DFT results

KNaZn2F6 (space group Fm-3m, no. 225)
functional: vdW-DF-C09
bulk elastic modulus: 82 GPa

KRbMn2F6 (space group Fm-3m)
functional: PBEsol
remark: not the ground state
bulk elastic modulus: 75 GPa

InGaAlAs3 (space group Imm2, no. 44)
functional: PET-MAD-S 1.6 (machine-learned potential)
bulk elastic modulus: 63 GPa

Sn2GeN4 (space group P21/m, no. 11)
functional: PET-MAD-S 1.6+D3(BJ) (machine-learned potential)
bulk elastic modulus: 140 GPa

GaAl4P2Sb3 (space group R3m)
functional: SevenNet-l3i5 (machine-learned potential)
bulk elastic modulus: 55 GPa

Zr6GaTe2 (space group P-62m, no. 189)
functional: PET-OMat-S (machine-learned potential)
bulk elastic modulus: 108 GPa

PdNi3 (space group P4/mmm)
functional: EAM (force field)
bulk elastic modulus: 156 GPa

Ru2GaP (space group P21)
functional: PBE
bulk elastic modulus: 174 GPa

TiNbC (space group P3m1, no. 156)
functional: PET-OMAD-S (machine-learned potential)
remark: doubtful: the cell is unstable against strain in DFT
bulk elastic modulus: 163 GPa

IrPt3Ag4 (space group P-6m2, no. 187)
functional: PET-OMat-S (machine-learned potential)
bulk elastic modulus: 168 GPa

B2AsN (space group P-4m2, no. 115)
functional: PET-OMAD-S+D3(BJ) (machine-learned potential)
bulk elastic modulus: 198 GPa

Co3Ir6Ag2Cu (space group Pm)
functional: SevenNet-l3i5 (machine-learned potential)
bulk elastic modulus: 225 GPa

SrFePdGe2 (space group I-4m2, no. 119)
functional: MACE-MPA-0 (machine-learned potential)
bulk elastic modulus: 70 GPa

Zr2ScN3 (space group Immm)
functional: PET-OMat-S (machine-learned potential)
bulk elastic modulus: 222 GPa

3R-molybdenum diselenide
functional: GFN1-xTB (tight binding)
remark: doubtful: it relaxed to a cell whose proportions differ from the given one's by over 8%
bulk elastic modulus: 44 GPa
lab value: MoSe2 (2H, P63/mmc): bulk modulus = 45.7 GPa (high-pressure X-ray diffraction)

LaYAg2W4O16 (space group C2, no. 5)
functional: SevenNet-0 (machine-learned potential)
bulk elastic modulus: 75 GPa

BaSrZnAs2 (space group P3m1)
functional: PBEsol
bulk elastic modulus: 39 GPa

In3Ga2P4As (space group R3m)
functional: PBE
bulk elastic modulus: 62 GPa

RuIrNiCu (space group Pmm2, no. 25)
functional: PET-OMat-S (machine-learned potential)
bulk elastic modulus: 230 GPa

ordered AlAs0.25P0.75 (space group P-43m, no. 215)
functional: revPBE+D3(BJ)
bulk elastic modulus: 88 GPa

Nb2AsP (space group Imm2)
functional: PET-OMat-S (machine-learned potential)
bulk elastic modulus: 172 GPa

BiSbSeTe2 (space group R3m, no. 160)
functional: PBE+D3
bulk elastic modulus: 43 GPa

GaAl4As3Sb2 (space group R3m, no. 160)
functional: MACE-MPA-0 (machine-learned potential)
bulk elastic modulus: 62 GPa

MgZn2S2Se (space group I-4m2, no. 119)
functional: PBE
bulk elastic modulus: 61 GPa